Computed values

1. NbSn<sub>2</sub>S<sub>4</sub>Se<sub>2</sub> [C2/m, monoclinic]: r²SCAN+D3(BJ) lattice parameter along the a axis 13.62 Å, cell length b 3.598 Å, lattice constant c 8.849 Å
2. red lead (Pb<sub>3</sub>O<sub>4</sub>), Sr<sub>Pb</sub> defect (6-fold site), 1/12 substitution: DFT (r2SCAN) lattice parameter along the a axis 8.867 Å, lattice constant c 6.803 Å, mean dopant–neighbour distance over the 6 closest atoms 2.443 Å, relative change in volume per atom 1.730 %
3. FeCoPBr [Pmm2, orthorhombic]: rev-vdW-DF2 lattice parameter along the a axis 3.604 Å, cell length b 3.679 Å, lattice constant c 5.192 Å, density 5.443 g/cm3, mean NN distance 2.208 Å, average interlayer distance d 5.192 Å
4. InGaSe<sub>3</sub> [P2<sub>1</sub>/m, monoclinic], Cd<sub>In</sub> defect, 1/8 substitution: rVV10 lattice parameter along the a axis 6.977 Å, cell length b 3.940 Å, lattice constant c 10.64 Å, mean dopant–neighbour distance over the 5 closest atoms 2.784 Å, relative change in volume per atom -0.603 %
5. Sc<sub>3</sub>SeS<sub>2</sub> [C2/m, monoclinic]: DFT (r2SCAN) lattice parameter along the a axis 6.490 Å, cell length b 11.27 Å, lattice constant c 3.747 Å, density 4.125 g/cm3, mean NN distance 2.594 Å, mean nearest-neighbour (NN) distance of sulfur for a coordination number of 6 2.618 Å
6. MnFeSi<sub>2</sub> [Fm-3m, cubic], Ga<sub>Si</sub> defect, 1/16 substitution: DFT-PBEsol lattice parameter along the a axis 5.512 Å, mean dopant–neighbour distance over the 8 closest atoms 2.426 Å, relative change in volume per atom 0.896 %
7. epsilon-tetramanganese nitride: DFT (r2SCAN) lattice parameter along the a axis 3.990 Å, density 6.112 g/cm3, mean NN distance 2.160 Å, mean nearest-neighbour (NN) distance of manganese for a coordination number of 2 2.201 Å; vs measured: a = 3.867 Å (diffraction), density = 6.76 g/cm³ (X-ray)
8. rock-salt magnesium selenide [Fm-3m, cubic], Ir<sub>Mg</sub> defect, 1/16 substitution: DFT (r2SCAN) lattice parameter along the a axis 5.446 Å, mean dopant–neighbour distance over the 6 closest atoms 2.621 Å, relative change in volume per atom -0.956 %
9. YSc<sub>2</sub>CBi [P2/m, monoclinic], Sb<sub>Bi</sub> defect, 1/6 substitution: DFT (r2SCAN) lattice parameter along the a axis 4.585 Å, cell length b 4.587 Å, lattice constant c 4.894 Å, mean dopant–neighbour distance over the 12 closest atoms 3.283 Å, relative change in volume per atom -0.516 %
10. Sc2V3O8 [C2/m]: DFT (r2SCAN) lattice parameter along the a axis 10.59 Å, cell length b 5.739 Å, lattice constant c 4.933 Å
11. Na<sub>2</sub>TlPO<sub>4</sub> [I-42m, tetragonal], S<sub>O</sub> defect, 1/16 substitution: DFT (r2SCAN) lattice parameter along the a axis 5.683 Å, lattice constant c 7.477 Å, average nearest-neighbor distance at the doped site 2.070 Å, relative change in volume per atom 4.166 %
12. Cd<sub>4</sub>SnSe<sub>5</sub> [C2/m, monoclinic], Al<sub>Cd</sub> defect (site 1 of 2), 1/12 substitution: DFT (r2SCAN) lattice parameter along the a axis 7.024 Å, cell length b 4.057 Å, lattice constant c 16.76 Å, mean dopant–neighbour distance over the 6 closest atoms 2.631 Å, relative change in volume per atom -0.537 %